Relaxed structures from a DFT study of Zr on Mo's site in MoSe2 (P63/mmc)

They can include metastable forms and reference structures, such as a clean host or a free molecule. Learned potentials proposed many of the starting structures, and made any amorphous part.

A periodic cell (Mo17Se36Zr), relaxed in HSE06 with forces of up to 0.11 eV/Å left:
54
Lattice="9.916 0 0 4.958 8.5875 0 0 0 13.0926" pbc="T T T"
Se 1.739 0.905 1.605
Se 8.178 0.908 1.594
Se 4.962 0.953 1.636
Se 3.302 3.817 1.649
Se 9.916 3.919 1.606
Se 8.277 6.687 1.63
Se 11.565 6.686 1.634
Se 6.621 3.82 1.652
Se 4.963 6.692 1.654
Mo 3.329 1.889 3.272
Mo 6.577 1.894 3.271
Zr 9.898 1.897 3.27
Mo 4.955 4.77 3.272
Mo 8.263 4.815 3.272
Mo 11.564 4.803 3.272
Mo 6.651 7.611 3.271
Mo 9.914 7.631 3.272
Mo 13.187 7.611 3.272
Se 1.738 0.905 4.936
Se 8.181 0.907 4.947
Se 4.962 0.952 4.908
Se 3.303 3.817 4.894
Se 6.621 3.82 4.891
Se 9.916 3.917 4.937
Se 4.963 6.692 4.889
Se 8.276 6.686 4.913
Se 11.566 6.686 4.909
Se 3.307 1.905 8.178
Se 6.613 1.906 8.178
Se 9.918 1.907 8.178
Se 4.959 4.769 8.179
Se 8.265 4.768 8.178
Se 11.57 4.769 8.177
Se 6.613 7.633 8.18
Se 9.919 7.633 8.179
Se 13.222 7.632 8.179
Mo 1.657 0.959 9.815
Mo 4.963 0.959 9.814
Mo 8.269 0.959 9.814
Mo 3.309 3.821 9.814
Mo 6.615 3.821 9.815
Mo 9.921 3.821 9.814
Mo 4.962 6.683 9.814
Mo 8.268 6.683 9.814
Mo 11.574 6.683 9.814
Se 8.264 4.774 11.449
Se 9.917 7.636 11.45
Se 3.305 1.91 11.451
Se 6.61 1.91 11.451
Se 9.916 1.911 11.452
Se 4.957 4.773 11.45
Se 11.567 4.774 11.451
Se 6.61 7.637 11.451
Se 13.22 7.636 11.451

A periodic cell (Mo17Se36Zr, charge +2), relaxed in HSE06 with forces of up to 0.14 eV/Å left:
54
Lattice="9.916 0 0 4.958 8.5875 0 0 0 13.0926" pbc="T T T"
Se 1.739 0.887 1.595
Se 8.169 0.894 1.607
Se 4.946 0.955 1.634
Se 3.327 3.825 1.641
Se 6.628 3.814 1.645
Se 9.904 3.925 1.597
Se 4.968 6.708 1.645
Se 8.298 6.687 1.597
Se 11.549 6.66 1.627
Mo 3.317 1.921 3.272
Mo 6.549 1.898 3.281
Zr 9.923 1.911 3.273
Mo 4.977 4.789 3.272
Mo 8.255 4.849 3.276
Mo 11.579 4.777 3.274
Mo 6.691 7.582 3.265
Mo 9.91 7.628 3.272
Mo 13.165 7.583 3.261
Se 1.741 0.889 4.945
Se 8.164 0.902 4.936
Se 4.936 0.954 4.91
Se 3.321 3.836 4.903
Se 6.628 3.821 4.902
Se 4.964 6.711 4.892
Se 8.29 6.697 4.946
Se 11.557 6.671 4.915
Se 9.903 3.925 4.95
Se 3.308 1.906 8.184
Se 6.609 1.904 8.184
Se 9.916 1.905 8.184
Se 4.959 4.768 8.186
Se 8.266 4.769 8.184
Se 11.567 4.766 8.182
Se 6.611 7.631 8.185
Se 9.916 7.634 8.186
Se 13.223 7.633 8.183
Mo 1.658 0.958 9.814
Mo 4.962 0.961 9.818
Mo 8.268 0.959 9.814
Mo 3.31 3.821 9.814
Mo 6.617 3.82 9.813
Mo 9.921 3.823 9.814
Mo 4.962 6.687 9.815
Mo 8.269 6.684 9.814
Mo 11.574 6.682 9.811
Se 3.3 1.91 11.447
Se 6.612 1.911 11.446
Se 9.914 1.91 11.444
Se 4.956 4.774 11.443
Se 8.261 4.773 11.443
Se 11.569 4.774 11.444
Se 6.611 7.636 11.445
Se 9.917 7.633 11.443
Se 13.217 7.635 11.444

A periodic cell (Mo17Se36Zr, charge +2), relaxed in HSE06 with forces of up to 0.24 eV/Å left:
54
Lattice="9.916 0 0 4.958 8.5875 0 0 0 13.0926" pbc="T T T"
Se 1.747 0.891 1.596
Se 4.96 0.946 1.613
Se 8.169 0.901 1.593
Se 3.299 3.814 1.649
Se 6.62 3.821 1.648
Se 9.91 3.929 1.601
Se 4.968 6.699 1.648
Se 8.294 6.691 1.589
Se 11.556 6.687 1.609
Mo 3.37 1.888 3.271
Mo 6.552 1.89 3.273
Zr 9.91 1.887 3.272
Mo 4.944 4.772 3.269
Mo 8.251 4.849 3.274
Mo 11.558 4.84 3.273
Mo 6.689 7.572 3.269
Mo 9.907 7.627 3.271
Mo 13.167 7.597 3.27
Se 1.752 0.89 4.944
Se 4.958 0.945 4.93
Se 8.168 0.904 4.95
Se 3.298 3.817 4.893
Se 6.616 3.822 4.896
Se 9.91 3.925 4.945
Se 4.967 6.7 4.891
Se 11.559 6.691 4.933
Se 8.292 6.692 4.953
Se 3.306 1.91 8.184
Se 6.61 1.908 8.184
Se 9.915 1.909 8.183
Se 4.958 4.771 8.184
Se 8.264 4.772 8.186
Se 11.568 4.771 8.184
Se 6.61 7.634 8.186
Se 9.916 7.635 8.187
Se 13.222 7.636 8.184
Mo 1.659 0.959 9.814
Mo 4.962 0.96 9.815
Mo 8.268 0.96 9.815
Mo 3.31 3.823 9.814
Mo 6.616 3.821 9.814
Mo 9.921 3.821 9.814
Mo 4.962 6.684 9.815
Mo 8.268 6.686 9.816
Mo 11.576 6.683 9.814
Se 3.304 1.909 11.445
Se 6.612 1.908 11.445
Se 9.917 1.907 11.446
Se 4.958 4.771 11.444
Se 8.263 4.77 11.443
Se 11.569 4.771 11.445
Se 6.61 7.634 11.444
Se 9.918 7.633 11.443
Se 13.221 7.633 11.445

A periodic cell (Mo17Se36Zr, net moment 2 μB), relaxed in HSE06 with forces of up to 0.14 eV/Å left:
54
Lattice="9.916 0 0 4.958 8.5875 0 0 0 13.0926" pbc="T T T"
Se 1.738 0.902 1.587
Se 8.178 0.906 1.601
Se 4.945 0.952 1.623
Se 3.316 3.826 1.638
Se 6.624 3.818 1.649
Se 9.912 3.919 1.586
Se 8.287 6.691 1.619
Se 11.553 6.67 1.618
Se 4.962 6.701 1.654
Mo 3.326 1.918 3.271
Mo 6.544 1.886 3.271
Zr 9.928 1.914 3.271
Mo 4.968 4.779 3.271
Mo 8.272 4.827 3.271
Mo 11.578 4.785 3.271
Mo 6.673 7.607 3.271
Mo 9.921 7.634 3.271
Mo 13.155 7.589 3.27
Se 8.178 0.905 4.94
Se 4.945 0.95 4.919
Se 3.316 3.826 4.904
Se 6.625 3.817 4.892
Se 4.963 6.7 4.888
Se 8.287 6.691 4.922
Se 11.554 6.67 4.923
Se 1.739 0.901 4.954
Se 9.912 3.917 4.956
Se 3.306 1.908 8.18
Se 6.61 1.908 8.18
Se 9.916 1.908 8.178
Se 4.959 4.771 8.178
Se 8.263 4.771 8.18
Se 11.569 4.77 8.179
Se 6.611 7.633 8.18
Se 9.916 7.634 8.18
Se 13.222 7.633 8.18
Mo 1.657 0.958 9.815
Mo 4.962 0.958 9.815
Mo 8.267 0.958 9.815
Mo 3.31 3.821 9.815
Mo 6.614 3.821 9.815
Mo 9.92 3.82 9.815
Mo 4.962 6.683 9.815
Mo 8.267 6.683 9.815
Mo 11.573 6.683 9.815
Se 8.263 4.772 11.45
Se 11.569 4.772 11.45
Se 3.305 1.909 11.451
Se 6.611 1.909 11.45
Se 9.916 1.909 11.452
Se 4.958 4.772 11.451
Se 6.611 7.633 11.45
Se 9.916 7.634 11.45
Se 13.221 7.634 11.45

A periodic cell (Mo17Se36Zr, charge +1, net moment 3 μB), relaxed in DD-RSH-CAM:
54
Lattice="9.916 0 0 4.958 8.5875 0 0 0 13.0926" pbc="T T T"
Se 1.751 0.898 1.587
Se 4.968 0.939 1.597
Se 8.177 0.903 1.59
Se 9.918 3.935 1.59
Se 4.96 6.69 1.647
Se 8.285 6.69 1.598
Se 11.554 6.697 1.597
Se 3.292 3.81 1.654
Se 6.621 3.813 1.651
Mo 3.376 1.866 3.27
Mo 6.545 1.878 3.276
Zr 9.914 1.907 3.27
Mo 4.955 4.768 3.271
Mo 8.249 4.848 3.274
Mo 11.568 4.854 3.272
Mo 6.668 7.583 3.268
Mo 9.917 7.636 3.271
Mo 13.164 7.591 3.265
Se 4.963 0.937 4.946
Se 3.291 3.812 4.887
Se 6.622 3.815 4.894
Se 4.958 6.69 4.891
Se 8.281 6.697 4.943
Se 11.558 6.7 4.944
Se 1.753 0.9 4.951
Se 8.175 0.907 4.951
Se 9.915 3.934 4.954
Se 3.307 1.908 8.182
Se 6.61 1.907 8.182
Se 9.917 1.907 8.18
Se 4.959 4.769 8.18
Se 8.264 4.77 8.181
Se 11.569 4.769 8.18
Se 6.61 7.632 8.182
Se 9.916 7.633 8.183
Se 13.223 7.633 8.181
Mo 1.657 0.959 9.815
Mo 4.963 0.959 9.817
Mo 8.269 0.959 9.815
Mo 3.31 3.821 9.815
Mo 6.615 3.821 9.815
Mo 9.921 3.821 9.815
Mo 4.963 6.683 9.816
Mo 8.267 6.683 9.815
Mo 11.574 6.683 9.814
Se 3.303 1.909 11.45
Se 6.612 1.91 11.449
Se 4.957 4.772 11.45
Se 8.262 4.771 11.448
Se 11.569 4.773 11.448
Se 6.611 7.634 11.449
Se 9.916 7.633 11.448
Se 13.22 7.634 11.448
Se 9.915 1.909 11.451

A periodic cell (Mo17Se36Zr, charge -1, net moment 1 μB), relaxed in DD-RSH-CAM with forces of up to 0.14 eV/Å left:
54
Lattice="9.916 0 0 4.958 8.5875 0 0 0 13.0926" pbc="T T T"
Se 1.737 0.909 1.593
Se 8.181 0.91 1.587
Se 4.961 0.953 1.627
Se 3.302 3.818 1.649
Se 6.621 3.819 1.65
Se 9.917 3.916 1.596
Se 8.274 6.688 1.63
Se 11.565 6.687 1.627
Se 4.962 6.691 1.65
Mo 3.333 1.889 3.271
Mo 6.575 1.893 3.271
Zr 9.904 1.896 3.271
Mo 4.956 4.771 3.271
Mo 8.265 4.811 3.271
Mo 11.564 4.806 3.271
Mo 6.645 7.613 3.271
Mo 9.915 7.633 3.271
Mo 13.189 7.61 3.271
Se 1.738 0.908 4.948
Se 4.961 0.951 4.915
Se 3.302 3.817 4.893
Se 6.621 3.818 4.892
Se 9.917 3.913 4.947
Se 4.963 6.691 4.892
Se 8.275 6.687 4.912
Se 11.566 6.686 4.915
Se 8.182 0.908 4.954
Se 3.306 1.908 8.176
Se 6.612 1.908 8.176
Se 9.917 1.909 8.175
Se 4.958 4.771 8.175
Se 8.264 4.77 8.176
Se 11.569 4.771 8.176
Se 6.611 7.633 8.177
Se 9.917 7.634 8.177
Se 13.222 7.634 8.176
Mo 1.657 0.959 9.815
Mo 4.962 0.959 9.815
Mo 8.268 0.959 9.815
Mo 3.31 3.821 9.815
Mo 6.614 3.821 9.815
Mo 9.921 3.821 9.815
Mo 4.962 6.682 9.815
Mo 8.267 6.683 9.815
Mo 11.574 6.683 9.815
Se 3.306 1.909 11.454
Se 6.611 1.909 11.454
Se 9.917 1.909 11.454
Se 4.958 4.771 11.455
Se 8.263 4.771 11.453
Se 11.569 4.772 11.453
Se 6.61 7.635 11.453
Se 9.917 7.634 11.453
Se 13.222 7.635 11.453

A periodic cell (Mo17Se36Zr, charge -2), relaxed in DD-RSH-CAM with forces of up to 0.11 eV/Å left:
54
Lattice="9.916 0 0 4.958 8.5875 0 0 0 13.0926" pbc="T T T"
Se 1.732 0.898 1.582
Se 4.958 0.934 1.621
Se 8.179 0.897 1.581
Se 9.915 3.888 1.584
Se 8.269 6.668 1.638
Se 11.562 6.669 1.624
Se 3.298 3.8 1.653
Se 6.615 3.802 1.651
Se 4.958 6.675 1.654
Mo 3.335 1.869 3.274
Mo 6.568 1.875 3.273
Zr 9.906 1.882 3.274
Mo 4.954 4.756 3.273
Mo 8.262 4.782 3.273
Mo 11.558 4.789 3.273
Mo 6.637 7.603 3.274
Mo 9.915 7.617 3.273
Mo 13.182 7.595 3.274
Se 4.959 0.933 4.926
Se 3.297 3.8 4.893
Se 6.615 3.802 4.894
Se 4.958 6.675 4.894
Se 8.27 6.666 4.909
Se 11.562 6.668 4.922
Se 1.733 0.897 4.965
Se 8.179 0.895 4.966
Se 9.916 3.886 4.96
Se 3.305 1.895 8.179
Se 6.61 1.895 8.179
Se 9.915 1.895 8.178
Se 4.957 4.758 8.175
Se 8.262 4.756 8.179
Se 11.568 4.756 8.178
Se 6.609 7.619 8.179
Se 9.915 7.62 8.179
Se 13.221 7.62 8.178
Mo 1.656 0.943 9.819
Mo 4.961 0.945 9.82
Mo 8.266 0.944 9.819
Mo 3.309 3.807 9.819
Mo 6.611 3.807 9.819
Mo 9.919 3.806 9.82
Mo 4.96 6.667 9.819
Mo 8.265 6.668 9.819
Mo 11.572 6.668 9.819
Se 3.304 1.894 11.46
Se 6.611 1.894 11.461
Se 9.916 1.893 11.461
Se 4.957 4.756 11.463
Se 8.261 4.756 11.46
Se 11.569 4.756 11.46
Se 6.609 7.619 11.46
Se 9.915 7.618 11.46
Se 13.221 7.619 11.46

A periodic cell (Mo17Se36Zr, charge +2), relaxed in DD-RSH-CAM with forces of up to 0.12 eV/Å left:
54
Lattice="9.916 0 0 4.958 8.5875 0 0 0 13.0926" pbc="T T T"
Se 1.739 0.888 1.591
Se 8.169 0.894 1.601
Se 4.947 0.956 1.635
Se 3.327 3.825 1.641
Se 6.627 3.814 1.644
Se 9.905 3.926 1.593
Se 4.968 6.707 1.643
Se 8.297 6.686 1.598
Se 11.551 6.661 1.628
Mo 3.314 1.919 3.272
Mo 6.553 1.898 3.281
Zr 9.92 1.909 3.273
Mo 4.976 4.788 3.272
Mo 8.255 4.845 3.277
Mo 11.576 4.776 3.274
Mo 6.687 7.585 3.264
Mo 9.91 7.628 3.272
Mo 13.168 7.588 3.261
Se 1.742 0.89 4.949
Se 8.164 0.902 4.942
Se 4.938 0.954 4.91
Se 3.321 3.836 4.903
Se 6.628 3.821 4.904
Se 4.964 6.71 4.894
Se 8.289 6.697 4.944
Se 11.559 6.672 4.914
Se 9.903 3.925 4.954
Se 3.308 1.907 8.183
Se 6.609 1.904 8.183
Se 9.916 1.905 8.183
Se 4.959 4.767 8.185
Se 8.266 4.769 8.182
Se 11.567 4.766 8.181
Se 6.611 7.631 8.184
Se 9.916 7.634 8.185
Se 13.223 7.633 8.182
Mo 1.658 0.958 9.814
Mo 4.962 0.961 9.818
Mo 8.269 0.959 9.814
Mo 3.31 3.821 9.814
Mo 6.617 3.82 9.813
Mo 9.921 3.823 9.814
Mo 4.962 6.687 9.815
Mo 8.268 6.684 9.814
Mo 11.575 6.682 9.811
Se 3.3 1.91 11.448
Se 6.613 1.91 11.447
Se 9.914 1.909 11.446
Se 4.956 4.774 11.443
Se 8.261 4.773 11.444
Se 11.569 4.774 11.445
Se 6.611 7.636 11.446
Se 9.916 7.633 11.444
Se 13.217 7.635 11.445

A periodic cell (Mo17Se36Zr, charge +2), relaxed in DD-RSH-CAM:
54
Lattice="9.916 0 0 4.958 8.5875 0 0 0 13.0926" pbc="T T T"
Se 1.755 0.891 1.591
Se 4.966 0.943 1.601
Se 8.176 0.903 1.591
Se 6.619 3.822 1.648
Se 9.911 3.936 1.602
Se 4.964 6.695 1.649
Se 8.289 6.692 1.589
Se 11.551 6.696 1.605
Se 3.293 3.809 1.651
Mo 3.375 1.87 3.271
Mo 6.551 1.882 3.27
Zr 9.918 1.891 3.27
Mo 4.944 4.772 3.268
Mo 8.249 4.852 3.273
Mo 11.562 4.85 3.272
Mo 6.686 7.57 3.269
Mo 9.908 7.637 3.271
Mo 13.159 7.596 3.272
Se 1.759 0.889 4.949
Se 4.967 0.944 4.941
Se 3.293 3.811 4.89
Se 6.613 3.821 4.893
Se 9.912 3.932 4.943
Se 4.963 6.695 4.891
Se 11.552 6.697 4.938
Se 8.176 0.904 4.951
Se 8.288 6.691 4.952
Se 3.305 1.91 8.184
Se 6.61 1.909 8.184
Se 9.915 1.909 8.182
Se 4.957 4.771 8.183
Se 8.263 4.772 8.185
Se 11.568 4.771 8.183
Se 6.61 7.634 8.185
Se 9.916 7.635 8.187
Se 13.221 7.635 8.184
Mo 1.659 0.959 9.814
Mo 4.962 0.96 9.815
Mo 8.269 0.961 9.816
Mo 3.31 3.823 9.815
Mo 6.616 3.822 9.815
Mo 9.921 3.82 9.815
Mo 4.962 6.683 9.815
Mo 8.267 6.686 9.816
Mo 11.577 6.683 9.815
Se 3.304 1.908 11.446
Se 6.611 1.908 11.446
Se 9.917 1.907 11.447
Se 4.957 4.77 11.446
Se 8.263 4.769 11.445
Se 11.569 4.77 11.446
Se 6.609 7.634 11.446
Se 9.918 7.633 11.444
Se 13.222 7.633 11.446

A periodic cell (Mo17Se36Zr, net moment 2 μB), relaxed in DD-RSH-CAM with forces of up to 0.14 eV/Å left:
54
Lattice="9.916 0 0 4.958 8.5875 0 0 0 13.0926" pbc="T T T"
Se 1.739 0.902 1.584
Se 8.177 0.905 1.596
Se 4.947 0.953 1.624
Se 3.315 3.826 1.64
Se 6.623 3.818 1.647
Se 9.912 3.919 1.582
Se 8.287 6.689 1.619
Se 11.555 6.672 1.619
Se 4.963 6.701 1.652
Mo 3.325 1.915 3.271
Mo 6.551 1.889 3.271
Zr 9.924 1.912 3.271
Mo 4.968 4.78 3.271
Mo 8.271 4.822 3.271
Mo 11.574 4.785 3.271
Mo 6.672 7.608 3.27
Mo 9.92 7.633 3.271
Mo 13.159 7.593 3.27
Se 8.178 0.905 4.946
Se 4.947 0.951 4.918
Se 3.315 3.826 4.902
Se 6.624 3.817 4.894
Se 4.963 6.7 4.889
Se 8.286 6.689 4.922
Se 11.556 6.671 4.922
Se 1.739 0.902 4.957
Se 9.913 3.917 4.96
Se 3.306 1.908 8.179
Se 6.61 1.908 8.179
Se 9.916 1.907 8.178
Se 4.959 4.771 8.178
Se 8.264 4.77 8.179
Se 11.569 4.77 8.179
Se 6.611 7.633 8.18
Se 9.916 7.633 8.179
Se 13.222 7.633 8.179
Mo 1.657 0.958 9.815
Mo 4.962 0.959 9.816
Mo 8.268 0.958 9.815
Mo 3.31 3.821 9.815
Mo 6.614 3.821 9.815
Mo 9.92 3.821 9.815
Mo 4.962 6.683 9.815
Mo 8.267 6.683 9.815
Mo 11.573 6.683 9.815
Se 3.305 1.91 11.452
Se 6.611 1.909 11.451
Se 9.916 1.909 11.452
Se 4.958 4.772 11.452
Se 8.263 4.771 11.45
Se 11.569 4.772 11.451
Se 6.611 7.634 11.451
Se 9.916 7.634 11.451
Se 13.221 7.634 11.451

A periodic cell (Mo17Se36Zr), relaxed in DD-RSH-CAM with forces of up to 0.12 eV/Å left:
54
Lattice="9.916 0 0 4.958 8.5875 0 0 0 13.0926" pbc="T T T"
Se 1.749 0.901 1.596
Se 4.961 0.947 1.623
Se 8.172 0.905 1.591
Se 3.298 3.816 1.648
Se 6.625 3.818 1.65
Se 9.915 3.926 1.607
Se 4.961 6.687 1.643
Se 8.276 6.697 1.612
Se 11.564 6.694 1.622
Mo 3.347 1.881 3.271
Mo 6.566 1.886 3.271
Zr 9.906 1.884 3.27
Mo 4.955 4.763 3.271
Mo 8.257 4.843 3.271
Mo 11.567 4.825 3.271
Mo 6.643 7.596 3.271
Mo 9.912 7.631 3.271
Mo 13.193 7.605 3.271
Se 1.749 0.9 4.945
Se 4.962 0.946 4.919
Se 3.298 3.815 4.894
Se 6.625 3.817 4.892
Se 9.915 3.924 4.935
Se 4.962 6.686 4.899
Se 8.276 6.697 4.93
Se 11.565 6.693 4.92
Se 8.174 0.904 4.95
Se 3.306 1.908 8.178
Se 6.611 1.908 8.178
Se 9.917 1.908 8.178
Se 4.958 4.77 8.178
Se 8.264 4.771 8.179
Se 11.569 4.771 8.178
Se 6.611 7.634 8.18
Se 9.918 7.635 8.178
Se 13.222 7.633 8.179
Mo 1.657 0.959 9.815
Mo 4.962 0.959 9.815
Mo 8.268 0.959 9.815
Mo 3.31 3.821 9.815
Mo 6.615 3.821 9.815
Mo 9.921 3.821 9.814
Mo 4.962 6.683 9.815
Mo 8.268 6.684 9.815
Mo 11.573 6.684 9.815
Se 8.264 4.772 11.45
Se 3.306 1.909 11.452
Se 6.61 1.909 11.451
Se 9.916 1.91 11.452
Se 4.957 4.771 11.452
Se 11.568 4.772 11.451
Se 6.61 7.635 11.451
Se 9.917 7.635 11.451
Se 13.222 7.635 11.451
